With GW (G0W0 from PBE), we obtain for orthorhombic In₂GaP₃ in Imm2, #44 a theoretical electronic band gap of 1.54 eV.

With DFT (PBEsol), we obtain for trigonal TiTaNbN₃ in P3m1, #156 (at 20 GPa) a theoretical electronic band gap of 0.00 eV.

With HSE06@PBE, we obtain for orthorhombic YInAl₂N₄ in Pmmm, #47 a theoretical electronic band gap of 2.07 eV.

Calculations on Ca4Al6O13 in I-43m (-2% biaxial strain in the (001) plane) with DFT (PBE) yield a theoretical electronic band gap of 3.98 eV.

Calculations on CaFeCoP2 in I-4m2 with DFT (PBEsol) yield a theoretical electronic band gap of 0.00 eV.

Calculations on monoclinic SnSSe in C2/m, #12 with PBE0@PBE yield a theoretical electronic band gap of 2.07 eV. As measured, SnSSe (alloy, P-3m1) has a band gap of 1.59 eV (nanostructure, diffuse reflectance).

Calculations on monoclinic B₄PAsSb₂ in Pm, #6 with HSE06+D3(BJ) yield a theoretical electronic band gap of 1.14 eV.

Calculations on trigonal ReMoS₂Se₂ in P3m1, #156 with DFT (r2SCAN) yield a theoretical electronic band gap of 0.00 eV.

Calculations on tetragonal NiCu₂Zn in P4/mmm, #123 (at 6 GPa) with DFT (PBEsol) yield a theoretical electronic band gap of 0.00 eV.

With DFT (PBE), we obtain for rhombohedral Mg₃Cd₄O₇ in R3m, #160 a theoretical electronic band gap of 0.00 eV.

Calculations on orthorhombic CuSn₄ in Ccce, #68 (under biaxial strain of +3% in the (010) plane) with r²SCAN+D3(BJ) yield a theoretical electronic band gap of 0.00 eV.

With PBE+D3(BJ), we obtain for Ga2SeS in P63mc (-0.5% biaxial strain in the (0001) plane) a theoretical electronic band gap of 1.30 eV.

With DFT (PBEsol), we obtain for hexagonal Sn₆SiO₈ in P6₃mc, #186 a theoretical electronic band gap of 1.63 eV.

With DFT (PBEsol), we obtain for rhombohedral LaBiRu₂O₆ in R32, #155 a theoretical electronic band gap of 0.00 eV.

With DFT (PBE), we obtain for AuCo2Sn in P-6m2 a theoretical electronic band gap of 0.00 eV.

Calculations on SnSiO4 in I-4 with DFT (PBE) yield a theoretical electronic band gap of 3.22 eV.

With PBE0, we obtain for cubic CsKO in F4̄3m, #216 (+1.6% biaxial (111) strain at constant perpendicular cell length) a theoretical electronic band gap of 3.74 eV.

With HSE06@PBE, we obtain for BiGaO3 in C2/m (+1.6% uniaxial strain along [001]) a theoretical electronic band gap of 2.78 eV.

With RPBE, we obtain for Sc2Y3In3O12 in R3 a theoretical electronic band gap of 3.20 eV.

With GW (G0W0 from PBEsol), we obtain for trigonal In₂Ga₂SSe₃ in P3m1, #156 (+1.5% uniaxial deformation along [11̄00]) a theoretical electronic band gap of 0.78 eV.

With GW (G0W0 from PBE), we obtain for HCdOBr in P63mc a theoretical electronic band gap of 3.25 eV.

Calculations on GaN5O14 in I-4 (+3% biaxial strain in the (001) plane) with HSE06@PBE yield a theoretical electronic band gap of 3.80 eV.

Calculations on tetragonal HfGeO₄ in P4̄2₁m, #113 with HSEsol yield a theoretical electronic band gap of 4.19 eV.

Calculations on rhombohedral Al4C3 in R-3m with GW (G0W0 from PBE) yield a theoretical electronic band gap of 2.10 eV. As measured, it has a band gap of 3.0 eV (approximate value).

With vdW-DF-C09, we obtain for rhombohedral ordered CdS₀.₂Te₀.₈ in R3m, #160 (-0.8% uniaxial deformation along [112̄0]) a theoretical electronic band gap of 0.29 eV.

With DFT (r2SCAN), we obtain for anti-NiAs-type NbN (at 5 GPa) a theoretical electronic band gap of 0.00 eV. Measurements on NbN (Fm-3m) at ambient pressure find a band gap of 0 eV (a metal, no gap).

With GW (G0W0 from PBE), we obtain for zinc blende BP a theoretical electronic band gap of 1.87 eV. Experiment gives it a band gap of 2.0 eV (adamantine, 300 K).

With RPBE, we obtain for tetragonal Pb₂ZrTiO₆ in P4mm, #99 a theoretical electronic band gap of 2.49 eV.

Calculations on tetragonal CaSc₂Si₂ in P4mm, #99 with hybrid DFT (HSE06) yield a theoretical electronic band gap of 0.70 eV.

With DFT-LDA, we obtain for monoclinic AlB₃N₄ in Pm, #6 (-1% uniaxial deformation along [100]) a theoretical electronic band gap of 2.54 eV.

Calculations on orthorhombic Pb₂ZrSnO₆ in Pmm2, #25 with DFT (r2SCAN) yield a theoretical electronic band gap of 2.78 eV.

Calculations on theta-Al₂O₃ (under biaxial strain of +2% in the (001) plane) with HSE06@PBE yield a theoretical electronic band gap of 6.02 eV. As measured, unstrained Al2O3 (θ, C2/m) has a band gap of 7.4 eV.